Computed values

With r2SCAN0, we obtain for antifluorite Mg2Sn (Fm-3m) a G (polycrystalline average) of 38.3 GPa, a polycrystalline elastic modulus E of 91.1 GPa, a Poisson's ratio of a randomly oriented polycrystal of 0.188, a C11 of 94.2 GPa, a C12 of 26.0 GPa and a C13 of 26.0 GPa. Experiment gives Mg2Sn (Fm-3m) a shear modulus of 34.2 GPa (single crystal, isotropic average of measured single-crystal elastic constants), a C11 of 82.4 GPa and a C12 of 20.8 GPa (300 K). Calculations on cubic BaB6 (Pm-3m, No. 221) with DFT (PBEsol) yield a G (polycrystalline average) of 135 GPa, a polycrystalline elastic modulus E of 311 GPa, a Poisson's ratio of a randomly oriented polycrystal of 0.157, a C11 of 400 GPa, a C12 of 27.1 GPa and a C13 of 27.1 GPa. Experimentally, it has a Young's modulus of 385.4 GPa (293 K). With vdW-DF-cx, we obtain for V2AlC MAX phase (P63/mmc, No. 194) a G (polycrystalline average) of 138 GPa, a polycrystalline elastic modulus E of 331 GPa, a Poisson's ratio of a randomly oriented polycrystal of 0.196, a C11 of 352 GPa, a C12 of 78.0 GPa and a C13 of 109 GPa. In the lab, it shows a shear modulus of 116 GPa, a Young's modulus of 277 GPa (polycrystal, sound velocity) and a Poisson's ratio of 0.2 (211 MAX phase). With r2SCAN+D4, we obtain for zinc-blende BP a G (polycrystalline average) of 176 GPa, a polycrystalline elastic modulus E of 394 GPa, a Poisson's ratio of a randomly oriented polycrystal of 0.118, a C11 of 366 GPa, a C12 of 75.6 GPa and a C13 of 75.6 GPa. In the lab, it shows a shear modulus of 136 GPa, a Young's modulus of 324 GPa, a Poisson's ratio of 0.19, a C11 of 315 GPa (zincblende) and a C12 of 100 GPa (293 K). Calculations on C15 CaAl2 with revTPSS yield a G (polycrystalline average) of 45.0 GPa, a polycrystalline elastic modulus E of 108 GPa, a Poisson's ratio of a randomly oriented polycrystal of 0.201, a C11 of 122 GPa, a C12 of 29.4 GPa and a C13 of 29.4 GPa. As measured, CaAl2 (Fd-3m) has a Young's modulus of 85.5 GPa (nanoindentation) and a C11 of 97 GPa. Calculations on scheelite-type BaWO4 with r2SCAN+D4 yield a G (polycrystalline average) of 26.8 GPa, a polycrystalline elastic modulus E of 70.8 GPa, a Poisson's ratio of a randomly oriented polycrystal of 0.320, a C11 of 102 GPa, a C12 of 60.5 GPa and a C13 of 45.7 GPa. Calculations on Be4Si2O7(OH)2 (Cmc21) with BLYP yield a G (polycrystalline average) of 73.9 GPa, a polycrystalline elastic modulus E of 170 GPa, a Poisson's ratio of a randomly oriented polycrystal of 0.152, a C11 of 234 GPa, a C12 of 25.5 GPa and a C13 of 31.4 GPa. Calculations on cubic Y2O3 (Ia-3) with BEEF-vdW yield a G (polycrystalline average) of 60.7 GPa, a polycrystalline elastic modulus E of 158 GPa, a Poisson's ratio of a randomly oriented polycrystal of 0.303, a C11 of 203 GPa, a C12 of 99.2 GPa and a C13 of 99.2 GPa. Experiment gives it a shear modulus of 65 GPa, a Young's modulus of 176 GPa (polycrystal, compiled measured moduli), a Poisson's ratio of 0.3 (cubic, 293 to 1273 K), a C11 of 223.6 GPa (single crystal, 295 K, Brillouin spectroscopy) and a C12 of 101 GPa (cubic, single crystal, 298 K). Calculations on orthorhombic Ba4Ru3O10 (Cmce, No. 64) with r2SCAN+D4 yield a G (polycrystalline average) of 49.9 GPa, a polycrystalline elastic modulus E of 130 GPa, a Poisson's ratio of a randomly oriented polycrystal of 0.304, a C11 of 188 GPa, a C12 of 78.0 GPa and a C13 of 70.0 GPa. Calculations on fcc Ir (Fm-3m, No. 225) with PBE+D3 yield a G (polycrystalline average) of 240 GPa, a polycrystalline elastic modulus E of 593 GPa, a Poisson's ratio of a randomly oriented polycrystal of 0.237, a C11 of 629 GPa, a C12 of 250 GPa and a C13 of 250 GPa. In the lab, Ir (Fm-3m) shows a shear modulus of 210 GPa (fcc, 293 K), a Young's modulus of 528 GPa (fcc, 293 K), a Poisson's ratio of 0.26, a C11 of 600 GPa (fcc, 298 K, adiabatic) and a C12 of 242 GPa (single crystal, 300 K). Calculations on rock-salt MgS with rVV10 yield a G (polycrystalline average) of 51.8 GPa, a polycrystalline elastic modulus E of 126 GPa, a Poisson's ratio of a randomly oriented polycrystal of 0.218, a C11 of 137 GPa, a C12 of 43.2 GPa and a C13 of 43.2 GPa. With vdW-DF-cx, we obtain for hexagonal SrIn2As2 (P63/mmc, No. 194) a G (polycrystalline average) of 29.4 GPa, a polycrystalline elastic modulus E of 73.2 GPa, a Poisson's ratio of a randomly oriented polycrystal of 0.245, a C11 of 89.1 GPa, a C12 of 26.1 GPa and a C13 of 28.2 GPa. With rVV10, we obtain for trigonal Pb5Ge3O11 (P3, No. 143) a G (polycrystalline average) of 22.7 GPa, a polycrystalline elastic modulus E of 57.6 GPa, a Poisson's ratio of a randomly oriented polycrystal of 0.271, a C11 of 70.3 GPa, a C12 of 27.7 GPa and a C13 of 22.0 GPa. When it is measured, the shear modulus is 23.91 GPa (trigonal, single crystal, 298 K, Hill average of single-crystal constants, adiabatic, resonance), the Poisson's ratio is 0.248 (trigonal, single crystal, 298 K, Hill average of single-crystal constants, adiabatic, resonance), the C11 is 68 GPa (298 K, ultrasonic), the C12 is 25.7 GPa (298 K, ultrasonic) and the C13 is 18.9 GPa (298 K, ultrasonic). With DFT (LDA), we obtain for hcp Tm (P63/mmc) a G (polycrystalline average) of 32.2 GPa, a polycrystalline elastic modulus E of 79.5 GPa, a Poisson's ratio of a randomly oriented polycrystal of 0.236, a C11 of 88.9 GPa, a C12 of 24.7 GPa and a C13 of 30.6 GPa. Measurements on it find a shear modulus of 30.5 GPa (CRC handbook value), a Young's modulus of 73.9 GPa (hcp), a Poisson's ratio of 0.217 (hcp), a C11 of 92.5 GPa (ultrasonic velocities at room temperature) and a C12 of 33.5 GPa (ultrasonic velocities at room temperature). Calculations on beta-AgI with BEEF-vdW yield a G (polycrystalline average) of 4.73 GPa, a polycrystalline elastic modulus E of 13.2 GPa, a Poisson's ratio of a randomly oriented polycrystal of 0.396, a C11 of 27.9 GPa, a C12 of 18.9 GPa and a C13 of 16.4 GPa. Measurements on it find a shear modulus of 4.4 GPa (β), a Young's modulus of 12 GPa (β), a Poisson's ratio of 0.4 (β), a C11 of 29.3 GPa (wurtzite, 298 K), a C12 of 21.3 GPa (295 K) and a C13 of 19.6 GPa (wurtzite, 298 K). Calculations on Ta (Im-3m) with r2SCAN+D3 yield a G (polycrystalline average) of 69.4 GPa, a polycrystalline elastic modulus E of 187 GPa, a Poisson's ratio of a randomly oriented polycrystal of 0.350, a C11 of 284 GPa, a C12 of 171 GPa and a C13 of 171 GPa. Measurements on it find a shear modulus of 68.6 GPa (bcc), a Young's modulus of 186 GPa (wire), a Poisson's ratio of 0.35 (bcc, soft annealed), a C11 of 266.04 GPa (bcc, single crystal, 298 K, adiabatic) and a C12 of 161 GPa (single crystal, 300 K). With hybrid DFT (HSE06), we obtain for A15 V3Si (Pm-3n, No. 223) a G (polycrystalline average) of 68.2 GPa, a polycrystalline elastic modulus E of 185 GPa, a Poisson's ratio of a randomly oriented polycrystal of 0.355, a C11 of 312 GPa, a C12 of 162 GPa and a C13 of 162 GPa. When V3Si (Pm-3n) is measured, the Young's modulus is 213 GPa (ultrasonic), the Poisson's ratio is 0.298, the C11 is 233.6 GPa (single crystal, 77 K, ultrasonic) and the C12 is 120.9 GPa (A15, single crystal, 298 K). With LAK, we obtain for uvarovite (Ca3Cr2Si3O12) a G (polycrystalline average) of 97.2 GPa, a polycrystalline elastic modulus E of 243 GPa, a Poisson's ratio of a randomly oriented polycrystal of 0.251, a C11 of 314 GPa, a C12 of 87.3 GPa and a C13 of 87.3 GPa. Experiment gives it a shear modulus of 92 GPa (uvarovite, garnet, single crystal, 298 K), a C11 of 304 GPa (uvarovite, garnet, single crystal, 298 K) and a C12 of 91 GPa (uvarovite, garnet, single crystal, 298 K). Calculations on rock-salt SrO (Fm-3m) with LAK yield a G (polycrystalline average) of 61.0 GPa, a polycrystalline elastic modulus E of 150 GPa, a Poisson's ratio of a randomly oriented polycrystal of 0.233, a C11 of 184 GPa, a C12 of 49.0 GPa and a C13 of 49.0 GPa. Experiment gives it a shear modulus of 58.7 GPa (300 K, Hill average of single-crystal elastic constants), a Young's modulus of 142.3 GPa (300 K, Hill average of single-crystal elastic constants), a Poisson's ratio of 0.21 (cubic, polycrystal, 293 K), a C11 of 160.1 GPa (rock salt, single crystal) and a C12 of 43.5 GPa (rock salt, single crystal). With DFT (r2SCAN), we obtain for ZrSiS (P4/nmm) a G (polycrystalline average) of 94.1 GPa, a polycrystalline elastic modulus E of 228 GPa, a Poisson's ratio of a randomly oriented polycrystal of 0.214, a C11 of 274 GPa, a C12 of 71.7 GPa and a C13 of 80.5 GPa. With rev-vdW-DF2, we obtain for cubic KMnF3 a G (polycrystalline average) of 29.0 GPa, a polycrystalline elastic modulus E of 76.0 GPa, a Poisson's ratio of a randomly oriented polycrystal of 0.310, a C11 of 117 GPa, a C12 of 41.7 GPa and a C13 of 41.7 GPa. Experiment gives it a shear modulus of 30.96 GPa (perovskite, single crystal, 298 K, Hill average of single-crystal constants, ultrasonic pulse), a Poisson's ratio of 0.294 (cubic perovskite, 298 K, Hill average of single-crystal elastic constants, ultrasonic pulse), a C11 of 114.6 GPa (perovskite, single crystal, 298 K, Brillouin light scattering) and a C12 of 39.7 GPa (perovskite, 293 K, sound velocity). Calculations on galenobismutite (PbBi2S4) with DFT (PBEsol) yield a G (polycrystalline average) of 26.9 GPa, a polycrystalline elastic modulus E of 68.8 GPa, a Poisson's ratio of a randomly oriented polycrystal of 0.278, a C11 of 72.8 GPa, a C12 of 35.3 GPa and a C13 of 27.0 GPa. Calculations on perovskite NaMnF3 with HSE06+D3 yield a G (polycrystalline average) of 29.5 GPa, a polycrystalline elastic modulus E of 77.3 GPa, a Poisson's ratio of a randomly oriented polycrystal of 0.310, a C11 of 128 GPa, a C12 of 44.4 GPa and a C13 of 55.8 GPa. Calculations on half-Heusler TiCoSb (F-43m, No. 216) with rev-vdW-DF2 yield a G (polycrystalline average) of 76.7 GPa, a polycrystalline elastic modulus E of 196 GPa, a Poisson's ratio of a randomly oriented polycrystal of 0.279, a C11 of 268 GPa, a C12 of 87.1 GPa and a C13 of 87.1 GPa. When it is measured, the Young's modulus is 196 GPa (sound velocities).